compound & symmetry & system & theory & remark & result & observed \\
\hline
tetragonal WCu$_{2}$Al & P4mm & - & r2SCAN & - & density of states within about 0.2 eV of the Fermi level 0.366 states/eV per atom; mean Fermi velocity 5.416 10⁵ m/s; Drude plasma energy (mean over directions) 5.086 eV; Drude plasma energy (in the basal plane) 5.444 eV; Drude plasma energy (along c) 4.282 eV; resistivity times mean free path, ρλ (mean over directions) 12.31 10⁻¹⁶ Ω m² & - \\
cubic Ca$_{6}$ZrSe$_{2}$S$_{6}$ & Fm-3m & - & PBEsol & without LO-TO splitting & top optical phonon 297 cm⁻¹ & - \\
cubic BaSrMgMoO$_{6}$ & F-43m & - & HSE06 & doubtful & hole mass (harmonic mean over directions) 1.452 m_e & - \\
orthorhombic HfNi$_{5}$ & Cmmm & biaxial ε$_{∥}$ = -1.5%, (100) plane & PET-OMAD-S (machine-learned potential) & - & energy relative to the unstrained cell 4.370 meV/atom; mean in-plane stress, positive in tension -4.131 GPa & - \\
orthorhombic Nb$_{3}$CuAu$_{2}$Zn$_{6}$ & Cmmm & uniaxial [010] strain of -3.6% & LDA & - & calculated band gap 0.00 eV & - \\
SrCa3Pb6Ga2 & R3m & - & PBEsol & - & volume 29.1 Å³ per atom & - \\
hexagonal MnTe & P6$_{3}$mc & fixed CdTe cell & LDA & - & net moment 2.49 μB per atom & - \\
tetragonal Ca$_{2}$AgInSe$_{4}$ & I-42m & - & PBEsol & - & shear modulus (Hill average) 4.46 GPa; Young's modulus (Hill average) 12.91 GPa; elastic constant C11 45.07 GPa; elastic constant C12 41.45 GPa; elastic constant C13 38.55 GPa & - \\
tetragonal TiInSb & P4/nmm & - & PET-OMat-S (machine-learned potential) & without LO-TO splitting & top optical phonon 212 cm⁻¹ & - \\
hexagonal LaPtGa & P6$_{3}$/mmc & - & SevenNet-l3i5 (machine-learned potential) & - & elastic constant C44 16.46 GPa; Poisson's ratio (Hill average) 0.413; longitudinal speed of sound in a polycrystal 3.194 km/s; transverse speed of sound in a polycrystal 1.228 km/s; elastic Debye temperature 146.0 K & - \\
orthorhombic Pb$_{2}$SnSe$_{3}$ & Pmmn & - & PBEsol & - & calculated band gap 0.00 eV & Pb2SnSe3 (alloy, Fm-3m): band gap 0.1 eV (film, doped, 2 K, infrared Landau-level magneto-spectroscopy) \\
YAlO3 & P21/m & - & PBEsol & - & shear modulus (Hill average) 60.53 GPa; Young's modulus (Hill average) 159.3 GPa; Poisson's ratio (Hill average) 0.316; longitudinal speed of sound in a polycrystal 7.417 km/s; transverse speed of sound in a polycrystal 3.849 km/s & YAlO3 (perovskite structure, Pnma): longitudinal speed of sound 8.12 km/s (polycrystal), transverse speed of sound 4.57 km/s (polycrystal) \\
orthorhombic K$_{2}$AuBrCl$_{3}$ & Amm2 & - & r2SCAN & - & density 3.572 g/cm³; mean distance to the nearest neighbour 2.684 Å; lattice constant a 4.106 Å; lattice constant b 10.45 Å; lattice constant c 10.00 Å; mean distance from Br to its nearest neighbour 2.556 Å & - \\
trigonal RbPbSbCl$_{6}$ & P312 & - & LDA & - & calculated smallest direct gap 2.812 eV & - \\
NaBiSSe & R3m & - & PET-MAD-S 1.6 (machine-learned potential) & - & lowest optical phonon at the zone centre (negative if imaginary) 72.78 cm⁻¹ & - \\
Zr3SSeTe4 & No. 156 & +1% biaxial strain in the (0001) plane & rVV10 & - & lowest optical phonon at the zone centre (negative if imaginary) 18.83 cm⁻¹ & - \\